ZnNaF3 (Pm-3m, #221) / PBE / Poisson's ratio from the Hill-averaged bulk and shear moduli: 0.324 / speed of sound (longitudinal, polycrystalline): 5.579 km/s / aggregate shear-wave velocity V_S: 2.847 km/s / θ_D^el: 401.2 K
B1 LiBr / PBEsol / Poisson's ratio from the Hill-averaged bulk and shear moduli: 0.230 / speed of sound (longitudinal, polycrystalline): 3.869 km/s / aggregate shear-wave velocity V_S: 2.292 km/s / θ_D^el: 279.5 K [observed: Poisson's ratio 0.253 (rock salt, 295 K, Hill average of single-crystal elastic constants, ultrasonic pulse), longitudinal speed of sound 3.62 km/s (at 298 K), transverse speed of sound 2.059 km/s (rock salt, 300 K, Hill average of single-crystal elastic constants, ultrasonic pulse), Debye temperature 340 K]
CaCl2 (Fm-3m) / revPBE+D3 / Poisson's ratio from the Hill-averaged bulk and shear moduli: 0.349 / speed of sound (longitudinal, polycrystalline): 4.984 km/s / aggregate shear-wave velocity V_S: 2.401 km/s / θ_D^el: 272.4 K
NaPb3 (Pm-3m) / PBEsol / Poisson's ratio from the Hill-averaged bulk and shear moduli: 0.345 / speed of sound (longitudinal, polycrystalline): 2.456 km/s / aggregate shear-wave velocity V_S: 1.193 km/s / θ_D^el: 130.7 K
AlBN2 (P3m1), -1.5% uniaxial strain along [1-100] / PBEsol / Poisson's ratio from the Hill-averaged bulk and shear moduli: 0.263 / speed of sound (longitudinal, polycrystalline): 11.63 km/s / aggregate shear-wave velocity V_S: 6.600 km/s / θ_D^el: 1086 K
rock-salt RbH (Fm-3m, #225) / PBE / Poisson's ratio from the Hill-averaged bulk and shear moduli: 0.201 / speed of sound (longitudinal, polycrystalline): 2.972 km/s / aggregate shear-wave velocity V_S: 1.819 km/s / θ_D^el: 197.7 K
NaI (Fm-3m, #225) / PET-OMAD-S (machine-learned potential) / Poisson's ratio from the Hill-averaged bulk and shear moduli: 0.262 / speed of sound (longitudinal, polycrystalline): 2.672 km/s / aggregate shear-wave velocity V_S: 1.517 km/s / θ_D^el: 156.7 K [observed: Poisson's ratio 0.272 (isotropic average of measured elastic constants), longitudinal speed of sound 2.72 km/s (298 K), transverse speed of sound 1.518 km/s (NaCl structure, polycrystal, derived from elastic constants and density, VRH average), Debye temperature 164 K (cubic, single crystal)]
alpha-CsCl (Pm-3m, #221), at 6 GPa / LDA / Poisson's ratio from the Hill-averaged bulk and shear moduli: 0.292 / speed of sound (longitudinal, polycrystalline): 4.058 km/s / aggregate shear-wave velocity V_S: 2.198 km/s / θ_D^el: 244.8 K [observed: CsCl (CsCl structure, Pm-3m) at ambient pressure: transverse speed of sound 1.585 km/s (polycrystal, derived from elastic constants and density, VRH average); CsCl (CsCl type, Pm-3m) at ambient pressure: longitudinal speed of sound 2.82 km/s (286 K, Hill average from single-crystal constants, ultrasonic pulse); CsCl (Pm-3m) at ambient pressure: Poisson's ratio 0.27, Debye temperature 166 K]
Rh / PBEsol / Poisson's ratio from the Hill-averaged bulk and shear moduli: 0.255 / speed of sound (longitudinal, polycrystalline): 6.479 km/s / aggregate shear-wave velocity V_S: 3.717 km/s / θ_D^el: 515.9 K [observed: Poisson's ratio 0.26 (fcc, 298 K, annealed), longitudinal speed of sound 6190 m/s, transverse speed of sound 3470 m/s, Debye temperature 480 K (low-temperature value)]
rock-salt CsH (Fm-3m) / PET-OMAD-S (machine-learned potential) / Poisson's ratio from the Hill-averaged bulk and shear moduli: 0.213 / speed of sound (longitudinal, polycrystalline): 2.234 km/s / aggregate shear-wave velocity V_S: 1.349 km/s / θ_D^el: 142.0 K
NaCl-type KH / PBEsol / Poisson's ratio from the Hill-averaged bulk and shear moduli: 0.201 / speed of sound (longitudinal, polycrystalline): 4.455 km/s / aggregate shear-wave velocity V_S: 2.724 km/s / θ_D^el: 321.2 K
NaCl-type CaS, +1% uniaxial strain along [001] / PBEsol / Poisson's ratio from the Hill-averaged bulk and shear moduli: 0.219 / speed of sound (longitudinal, polycrystalline): 6.576 km/s / aggregate shear-wave velocity V_S: 3.944 km/s / θ_D^el: 460.3 K
rock-salt CsBr / PBEsol / Poisson's ratio from the Hill-averaged bulk and shear moduli: 0.304 / speed of sound (longitudinal, polycrystalline): 2.301 km/s / aggregate shear-wave velocity V_S: 1.220 km/s / θ_D^el: 113.0 K [observed: CsBr (CsCl structure, Pm-3m): longitudinal speed of sound 2.464 km/s (polycrystal, derived from elastic constants and density, VRH average), Debye temperature 149 K (298 K, from elastic constants, from room-temperature elastic constants); CsBr (CsCl type, Pm-3m): transverse speed of sound 1.413 km/s (single crystal, 286 K, Hill average of single-crystal constants, ultrasonic pulse); CsBr (Pm-3m): Poisson's ratio 0.262 (polycrystal, 260 K, Hill average computed from single-crystal elastic constants)]
ScPt (R-3m) / PET-OMAD-S (machine-learned potential) / Poisson's ratio from the Hill-averaged bulk and shear moduli: 0.365 / speed of sound (longitudinal, polycrystalline): 4.078 km/s / aggregate shear-wave velocity V_S: 1.882 km/s / θ_D^el: 244.0 K [observed: ScPt (CsCl type, Pm-3m): Debye temperature 227 K (calorimetric, extrapolated to 0 K)]
W3Ta (Cmmm, #65) / PBEsol / Poisson's ratio from the Hill-averaged bulk and shear moduli: 0.304 / speed of sound (longitudinal, polycrystalline): 4.974 km/s / aggregate shear-wave velocity V_S: 2.637 km/s / θ_D^el: 347.6 K
B1 ScN / PBEsol / Poisson's ratio from the Hill-averaged bulk and shear moduli: 0.190 / speed of sound (longitudinal, polycrystalline): 9.971 km/s / aggregate shear-wave velocity V_S: 6.166 km/s / θ_D^el: 906.7 K [observed: Debye temperature 721 K]
rock-salt LiCl (Fm-3m) / PBE / Poisson's ratio from the Hill-averaged bulk and shear moduli: 0.214 / speed of sound (longitudinal, polycrystalline): 5.508 km/s / aggregate shear-wave velocity V_S: 3.323 km/s / θ_D^el: 423.7 K [observed: Poisson's ratio 0.248 (rock salt, 295 K, Hill average of measured single-crystal constants, ultrasonic pulse), longitudinal speed of sound 5.256 km/s (rock salt, 295 K, Hill average of single-crystal constants, ultrasonic pulse), transverse speed of sound 3.058 km/s (298 K), Debye temperature 422 K (calorimetric, limit T to 0 K)]
zinc-blende AlP (F-43m, #216) / PBEsol / Poisson's ratio from the Hill-averaged bulk and shear moduli: 0.276 / speed of sound (longitudinal, polycrystalline): 7.938 km/s / aggregate shear-wave velocity V_S: 4.416 km/s / θ_D^el: 535.2 K [observed: Debye temperature 687 K (300 K)]
c-BN / PBEsol / Poisson's ratio from the Hill-averaged bulk and shear moduli: 0.124 / speed of sound (longitudinal, polycrystalline): 16.06 km/s / aggregate shear-wave velocity V_S: 10.52 km/s / θ_D^el: 1902 K [observed: Poisson's ratio 0.12 (single crystal, dense-aggregate value from single-crystal elastic constants), longitudinal speed of sound 16000 m/s, or 16 km/s (zinc blende, orientational average, inelastic X-ray scattering), transverse speed of sound 10780 m/s, or 10.78 km/s (zincblende, orientational average, from measured elastic moduli), Debye temperature 1700 K (zincblende)]
zinc-blende BP (F-43m), +0.8% uniaxial strain along [001] / PBEsol / Poisson's ratio from the Hill-averaged bulk and shear moduli: 0.132 / speed of sound (longitudinal, polycrystalline): 11.31 km/s / aggregate shear-wave velocity V_S: 7.364 km/s / θ_D^el: 1062 K [observed: unstrained BP (F-43m): Poisson's ratio 0.19, Debye temperature 985 K]
double perovskite InAgCs2Br6 (Fm-3m, #225), on the lattice of Cs2AgBiBr6 / r2SCAN (remark: doubtful) / Poisson's ratio from the Hill-averaged bulk and shear moduli: 0.410
auricupride (Cu3Au), at 12 GPa / PBEsol / Poisson's ratio from the Hill-averaged bulk and shear moduli: 0.360 / speed of sound (longitudinal, polycrystalline): 4.983 km/s / aggregate shear-wave velocity V_S: 2.333 km/s / θ_D^el: 341.2 K [observed: Cu3Au (Pm-3m) at ambient pressure: Debye temperature 285 K (calorimetric, ordered)]
Na2Te (Fm-3m, #225) / PBEsol / Poisson's ratio from the Hill-averaged bulk and shear moduli: 0.260 / speed of sound (longitudinal, polycrystalline): 3.434 km/s / aggregate shear-wave velocity V_S: 1.956 km/s / θ_D^el: 204.3 K
aurostibite (AuSb2), at 8 GPa / PBEsol / Poisson's ratio from the Hill-averaged bulk and shear moduli: 0.377 / speed of sound (longitudinal, polycrystalline): 4.021 km/s / aggregate shear-wave velocity V_S: 1.784 km/s / θ_D^el: 211.1 K [observed: AuSb2 (Pa-3) at ambient pressure: Debye temperature 152 K (from 197Au recoil-free fraction, Mössbauer recoil-free fraction)]
LiF (Fm-3m), at 15 GPa / PBEsol / Poisson's ratio from the Hill-averaged bulk and shear moduli: 0.245 / speed of sound (longitudinal, polycrystalline): 8.848 km/s / aggregate shear-wave velocity V_S: 5.143 km/s / θ_D^el: 891.5 K [observed: LiF (Fm-3m) at ambient pressure: longitudinal speed of sound 7.2 km/s (298 K), Debye temperature 732 K (calorimetric, low-temperature specific heat); LiF (rock salt, Fm-3m) at ambient pressure: Poisson's ratio 0.216 (295 K, adiabatic, Hill average from single-crystal constants, ultrasonic pulse), transverse speed of sound 4.301 km/s (295 K, adiabatic, Hill average from single-crystal constants, ultrasonic pulse)]
rock-salt ScP (Fm-3m) / PBE / Poisson's ratio from the Hill-averaged bulk and shear moduli: 0.233 / speed of sound (longitudinal, polycrystalline): 7.381 km/s / aggregate shear-wave velocity V_S: 4.357 km/s / θ_D^el: 541.2 K
half-Heusler SnPdHf / PBEsol / Poisson's ratio from the Hill-averaged bulk and shear moduli: 0.299 / speed of sound (longitudinal, polycrystalline): 4.543 km/s / aggregate shear-wave velocity V_S: 2.431 km/s / θ_D^el: 294.8 K
L12 Al3Sc / PBEsol / Poisson's ratio from the Hill-averaged bulk and shear moduli: 0.184 / speed of sound (longitudinal, polycrystalline): 7.830 km/s / aggregate shear-wave velocity V_S: 4.871 km/s / θ_D^el: 623.0 K [observed: Poisson's ratio 0.201]
antifluorite Ca2Si / PBE / Poisson's ratio from the Hill-averaged bulk and shear moduli: 0.227 / speed of sound (longitudinal, polycrystalline): 5.985 km/s / aggregate shear-wave velocity V_S: 3.558 km/s / θ_D^el: 374.9 K
A15 IrV3 / PBEsol / Poisson's ratio from the Hill-averaged bulk and shear moduli: 0.284 / speed of sound (longitudinal, polycrystalline): 6.329 km/s / aggregate shear-wave velocity V_S: 3.477 km/s / θ_D^el: 488.1 K [observed: Debye temperature 445 K (calorimetric, specific heat)]
antifluorite Li2Te (Fm-3m, #225), +2.4% uniaxial strain along [111] / PBEsol / Poisson's ratio from the Hill-averaged bulk and shear moduli: 0.210 / speed of sound (longitudinal, polycrystalline): 3.810 km/s / aggregate shear-wave velocity V_S: 2.309 km/s / θ_D^el: 268.4 K
B3 BeTe, at 6 GPa / PBEsol / Poisson's ratio from the Hill-averaged bulk and shear moduli: 0.271 / speed of sound (longitudinal, polycrystalline): 5.088 km/s / aggregate shear-wave velocity V_S: 2.852 km/s / θ_D^el: 346.5 K